Simulation summary

Experiment gives ZnO (wurtzite, P63mc) a formation enthalpy of -1.81 eV/atom (300 K). With r²SCAN, we obtain for graphitic zinc monoxide an energy of formation of -1.6 eV/atom.
In experiments on CaB2O4 (Pbcn), the volume is 10.98 Å³/atom (diffraction). Calculations on calcium metaborate-I with r²SCAN yield a volume of 11 Å³/atom.
Calculations on vanadium(II) phosphate (V3(PO4)2) (P4_332) with r²SCAN+U yield an energy of formation of -2.4 eV/atom.
With an optimally tuned hybrid (PBE-based, with a spin-orbit correction), we obtain for kyanite-type Al2GeO5 (P-1) a computed excess of the least direct gap over the band gap, by the optimally tuned hybrid of 0.06 eV.